Within DFT (LDA), cubic SiSr2 in Fm-3m is found to have a ΔH_f of -0.4 eV per atom. Measurements on SiSr2 (Pnma) find a formation enthalpy of -119.1 kJ/mol (powder, 298 K, Knudsen effusion mass spectrometry and weight loss). Within DFT (LDA), In2Ga2AlAs2Sb3 in Cm is found to have a ΔH_f of -0.2 eV per atom. CuIrW2 in Cmmm was studied in rSCAN (remark: doubtful: it includes the strain energy of another functional's geometry), where its ΔH_f equals 0.1 eV per atom. Within BLYP, Ca2Cd3O6Zn in C2 is found to have a ΔH_f of -1.9 eV per atom. Within DFT-HSE06, CdIn2S4 in I4/m is found to have a ΔH_f of -0.6 eV per atom. AsBaPRu2 in I4mm was studied in SOGGA, where its ΔH_f equals -0.8 eV per atom. AlInN3Sc in P-3m1 was studied in PET-OMAD-S (machine-learned potential), where its ΔH_f equals -1.0 eV per atom. Within DFT-r2SCAN, BiIn2SbSe4Te2 in Cm (remark: doubtful: it includes the strain energy of another functional's geometry) is found to have a ΔH_f of -0.5 eV per atom. Within optB86b-vdW, As3Ga4In3P4 in R3m (remark: doubtful: it includes the strain energy of another functional's geometry) is found to have a ΔH_f of -0.3 eV per atom. MgHgS2 in Cm was studied in N12, where its ΔH_f equals -0.7 eV per atom. BrCsO4 in I41/amd was studied in DFT-r2SCAN, where its ΔH_f equals -0.5 eV per atom. AuBa4Cl2CuO4 in C2/m was studied in DFT-PBEsol, where its ΔH_f equals -2.1 eV per atom. BiNb4O16Sb3 in P1 was studied in DFT-r2SCAN, where its ΔH_f equals -2.3 eV per atom. Within DFT-PBEsol, K2Li2SeTe in P4mm is found to have a ΔH_f of -1.1 eV per atom. FeNb2PtSn2 in I-42d was studied in r2SCAN+rVV10, where its ΔH_f equals -0.4 eV per atom. Within SCAN+rVV10, ThTl2F6 in P-62m is found to have a ΔH_f of -3.4 eV per atom. Within MACE-MPA-0 (machine-learned potential), Ba2CdO3 in Immm is found to have a ΔH_f of -2.1 eV per atom. Within optB88-vdW, Si4Ta4Ti3Zr in I4mm (remark: doubtful: it includes the strain energy of another functional's geometry) is found to have a ΔH_f of -0.5 eV per atom. Within GAM, GaLu3N6Y2 in P-6m2 (remark: doubtful: it includes the strain energy of another functional's geometry) is found to have a ΔH_f of -0.8 eV per atom. Within revTPSS, CeOsSi3 in I4mm is found to have a ΔH_f of -0.7 eV per atom. Within rMS-RPBEl, Ba2O6RuSc in Fm-3m (remark: not the ground state) is found to have a ΔH_f of -2.3 eV per atom. Bi4S5Te in C2/m was studied in DFT-r2SCAN, where its ΔH_f equals -0.3 eV per atom. Within DFT-HSE06, Zn4BiTeSBr in I-4m2 is found to have a ΔH_f of -0.3 eV per atom. VTiGe4 in C2/m was studied in DFT-PBEsol, where its ΔH_f equals -0.3 eV per atom. Cd2Mg2STe3 in Amm2 was studied in DFT-PBEsol, where its ΔH_f equals -0.7 eV per atom. Within DFT-PBEsol, PtRh7 in Fm-3m is found to have a ΔH_f of 0.0 eV per atom. Within DFT (LDA), SnSrTe2 in Cm (remark: doubtful: it includes the strain energy of another functional's geometry) is found to have a ΔH_f of -1.0 eV per atom. Within AM05, Au4In7Sn in P-43m is found to have a ΔH_f of -0.2 eV per atom. Pt4Ti3 in I4/mmm was studied in PET-OMat-S (machine-learned potential), where its ΔH_f equals -0.8 eV per atom. ordered Na0.6Li0.4I in Imm2 was studied in DFT (LDA) (remark: doubtful: it includes the strain energy of another functional's geometry), where its ΔH_f equals -1.5 eV per atom. Zr2TiVN4 in I4/mmm was studied in mBEEF (remark: not the ground state; doubtful: it includes the strain energy of another functional's geometry), where its ΔH_f equals -1.6 eV per atom. AgCaSb in P63mc was studied in DFT-r2SCAN, where its ΔH_f equals -0.8 eV per atom.